Simulation summary

[GFN1-xTB (tight binding)] NbMo3S4Se4 [P3m1]: cell volume per atom = 18 Å³ per atom
[r2SCAN+rVV10] BiY₃O₄Se₂ [Amm2, orthorhombic]: directionally averaged hole effective mass (harmonic mean) = 0.642 mₑ
[GGA-PBE] CrNbN₂ [Pmm2, orthorhombic]: cell volume per atom = 10 Å³ per atom
[GFN1-xTB (tight binding)] InGa3O6 [R3], +2.4% uniaxial strain along [0001], other dimensions held: σ (uniaxial, tension positive) = 3.924 GPa
[r²SCAN] AlCu₂Ag [F-43m, cubic]: average DOS within approximately ±0.2 eV of the Fermi level = 0.252 states/eV per atom, mean carrier speed at the Fermi energy = 12.97 10⁵ m/s
[PET-OMAD-S (machine-learned potential)] Pt₅La [P6/mmm, hexagonal], under uniaxial strain of +0.8% in the [1-100] direction: E_strain = 0.657 meV per atom, σ (uniaxial, tension positive) = 1.365 GPa
[r²SCAN] B2 NiAl, +4.5% equibiaxial strain in (111) (remark: without LO-TO splitting): highest Γ-point phonon frequency = 328 cm-1
[RPBE] yttrium oxychloride, two-dimensional structure, in the BiOCl lattice: electron affinity (EA) = 2.5 eV
[LDA] SbBN₂ [P-6m2, hexagonal] (remark: doubtful: it includes the strain energy of another functional's geometry): formation energy per atom = 0.9 eV atom⁻¹
[GGA-PBEsol] GaRuZrMg [F-43m, cubic]: formation energy per atom = -0.3 eV atom⁻¹
[r²SCAN] ordered Si₀.₁₂₅Ge₀.₈₇₅ [Amm2, orthorhombic], under uniaxial strain of +2% in the [010] direction, other dimensions fixed: calculated band-gap energy = 0.2 eV
[GGA-PBEsol] w-boron nitride [P6₃mc, hexagonal], under uniaxial strain of +1% in the [11-20] direction: static k value = 7; vs lab value: unstrained BN (phase not stated): static permittivity 4.15 (283 K, at 10 kHz)
[HSE06] BiSb₃Se₂Te₄, two-dimensional structure, uniaxial strain ε_yy = -0.8%, y in-plane and ⊥ shortest lattice vector: valence band maximum below the vacuum level = 5.2 eV
[r2SCAN+rVV10] ZnCuO₂ [Cm, monoclinic], at a pressure of 12 GPa: calculated band-gap energy = 0.0 eV
[GGA-PBEsol] InSbSe₃, two-dimensional structure, in the BiSbSe₃ lattice: ⟨d_NN⟩ = 2.770 Å, vertical height h between the lowest and highest atoms = 6.403 Å, ⟨d⟩ from the In site to its 6 NNs = 2.806 Å
[GGA-PBEsol] calcite-type InBO3 [R-3c], -1.5% biaxial strain in the (10-10) plane: cell volume per atom = 10 Å³ per atom; vs lab value: unstrained InBO3 (R-3c): volume 10.36 Å³/atom (296 K, diffraction)